zirconium diselenide (ZrSe₂) (space group Pca2₁, No. 29), (100) face, 6.7 Å thick film | DFT (PBE) | ionization potential 4.1 eV [measured: ZrSe2 (P-3m1): ionisation energy 6.12 eV (single crystal, (001) face, photoemission)]
rhombohedral tungsten disulphide, two-dimensional crystal, 4-layer stack | PBEsol+D3(BJ)-ATM+SOC (remark: doubtful) | ionization potential 4.7 eV [measured: WS2 (R3m): ionisation energy 5.74 eV (film, 1 layer)]
(100)-oriented In₂N₃Sc surface (space group Cmc2₁, No. 36), 16.0 Å thick film | HSEsol | ionization potential 6.2 eV
aluminum nitride (AlN) (space group F-43m, No. 216), (110) face, 9.3 Å thick film | HSE03 | ionization potential 6.4 eV [measured: AlN (P63mc): ionisation energy 9.5 eV (air-exposed epitaxial film, unchanged after sputter and anneal, synchrotron ARUPS)]
hexagonal Y2O2S (space group P-3m1), (11-20) surface, 3.8 Å film | vdW-DF-cx | ionization potential 4.8 eV
(100)-oriented AgInTe₂ surface (space group P-42₁m, No. 113), 7.3 Å thick film | DFT (r2SCAN) | ionization potential 5.3 eV
lutetium trifluoride (LuF₃) (space group P-3m1, No. 164), (10-10) face, 13.2 Å thick film | DFT (PBEsol) | ionization potential 9.0 eV
(100)-oriented antiferrodistortive STO surface, 5.6 Å thick film | DFT (r2SCAN) | ionization potential 5.7 eV [measured: SrTiO3 (cubic perovskite, Pm-3m): ionisation energy 7.5 eV ((001) face, photoelectron spectroscopy)]
(11-20)-oriented ordered LiCl₀.₅I₀.₅ surface (space group R-3m, No. 166), 8.0 Å thick film | RPBE | ionization potential 5.8 eV
AlPN2 (space group C2/m), sheet, 1 layer | PW91 | ionization potential 5.9 eV
(0001)-oriented α-gallium(III) oxide surface, 13.5 Å thick film | rSCAN | ionization potential 7.3 eV
(010)-oriented Al₆AsP₂Sb₃ surface (space group Cm, No. 8), 18.6 Å thick film | DFT (PBE) | ionization potential 4.6 eV
(110)-oriented diamond cubic silicon surface, hydrogen-terminated film, 3.8 Å thick | DFT (PBEsol) | ionization potential 5.1 eV
MgZnSe2 (space group P3m1), (11-20) surface, 8.2 Å film | hybrid DFT (HSE06) | ionization potential 6.7 eV
hexagonal gallium(II) telluride (space group P6₃/mmc, No. 194), two-dimensional crystal, 2-layer stack | PBE+D3+SOC | ionization potential 4.8 eV [measured: GaTe (C2/m): ionisation energy 4.95 eV]
3R-MoS2 (space group R3m), sheet, 5 layers | r²SCAN+rVV10 (remark: doubtful) | ionization potential 5.5 eV [measured: MoS2 (2H monolayer, P63/mmc): ionisation energy 6.02 eV (monolayer, UPS)]